Simulation summary

compound; symmetry; case; theory; result; experimental value
Ti2Au; I4/mmm, #139; -; r2SCAN; "unit cell dimension a 3.014 Å; length of lattice vector c 11.22 Å"; -
InAl5As6; C2, #5; -; HSE06; "unit cell dimension a 5.749 Å; b-axis lattice constant 17.24 Å; length of lattice vector c 5.750 Å"; -
FeNiZn2; P4mm; Mn substituting for Fe, 1 in 8; r2SCAN; "unit cell dimension a 2.646 Å; length of lattice vector c 7.121 Å; mean dopant-site bond length (CN = 12) 2.613 Å; ΔV/V (per-atom volumes) 0.757 %"; -
Ba2DySbO6; Fm-3m; -; PBEsol; "unit cell dimension a 8.415 Å; density 7.301 g/cc; ⟨dNN⟩ 2.216 Å; mean O–neighbor distance (2 nearest neighbors) 2.104 Å"; a = 8.425 Å (neutron powder diffraction), density 7.259 g/cm³ (cubic)